Calculated properties

compound & symmetry & system & method & remark & result & expt. \\
\hline
ordered Mo0.75W0.25S0.25Se1.75 & Pm & - & r2SCAN+rVV10 & - & unit-cell edge length a 5.693 Å; cell parameter along the b axis 3.288 Å; lattice constant c 13.04 Å; density ρ 7.186 g/cm3; mean NN distance 2.496 Å; β (conventional cell) 90.03 degrees & - \\
Ge1 Si9 Sn2 & P3m1 & -1.2% uniaxial strain along [0001] & HSE06 & - & mean atomic volume 22.3 Å3/atom & - \\
Fr1 O2 Sc1 & P63/mmc & - & PBEsol & - & θ_D^el 338.3 K & - \\
ordered Mg0.5Cd0.5S0.25Se0.75 & P3m1 & +2% biaxial strain in the (11-20) plane, other dimensions held & PET-MAD-S 1.6+D3(BJ) (machine-learned potential) & - & E_strained − E_unstrained 7.520 meV atom⁻¹; mean in-plane stress σ_∥ (positive = tensile) 2.191 GPa & - \\
Ag3IrAu2 & P4/mmm & - & r2SCAN+rVV10+SOC & - & mean density of states in a window of roughly ±0.2 eV centred on E_F 0.511 states/eV per atom & - \\
As1 Ba1 Hg1 Na1 & F-43m & - & PET-OMAD-S (machine-learned potential) & - & bulk modulus K 32 GPa & - \\
MgRhPdZn & F-43m & - & LDA & without LO-TO splitting & highest phonon wavenumber at q = 0 (without LO–TO splitting) 315 cm^-1 & - \\
As1 Bi1 Ca2 Mg1 & Cmc21 & - & PBEsol & doubtful & ε(0) 21.2 & - \\
Cu3 Pt1 & Pmm2 & - & r2SCAN & - & calculated VBM–CBM gap 0.00 eV & Cu3 Pt1 (disordered fcc (A1), Fm-3m): band gap 0 eV (metallic, no gap) \\
4H-SiC & P63mc & at 2.5 GPa & Tersoff (force field) & - & mean atomic volume 10.2 Å3/atom & SiC (R3m) at ambient pressure: volume 10.36 Å³/atom (diffraction) \\
Nb2Pt & I4/mcm & at 6 GPa & HSE06 & - & mean density of states in a window of roughly ±0.2 eV centred on E_F 0.662 states/eV per atom & - \\
CaFe2O4-type SrIn2O4 & - & -1% biaxial strain in the (010) plane & PBEsol & - & E_strained − E_unstrained 2.115 meV atom⁻¹; mean in-plane stress σ_∥ (positive = tensile) -2.578 GPa & - \\
zinc-blende CdS & F-43m & +3% shear strain between [110] and [001] & PBEsol & - & calculated VBM–CBM gap 0.91 eV & unstrained CdS (zincblende, F-43m): band gap 2.37 eV \\
ordered Hg0.25Cd0.75S & R3m & on the lattice of HgZn3S4 & r2SCAN & without LO-TO splitting & highest phonon wavenumber at q = 0 (without LO–TO splitting) 389 cm^-1 & - \\
B1 Ca1 Li1 O3 & P-1 & - & HSE06 & - & calculated VBM–CBM gap 6.49 eV & - \\
Bi2 S2 Se1 & R-3m & -0.8% uniaxial strain along [1-100] & rev-vdW-DF2 & - & E_strained − E_unstrained 0.344 meV atom⁻¹; uniaxial stress σ (positive in tension) -0.500 GPa & - \\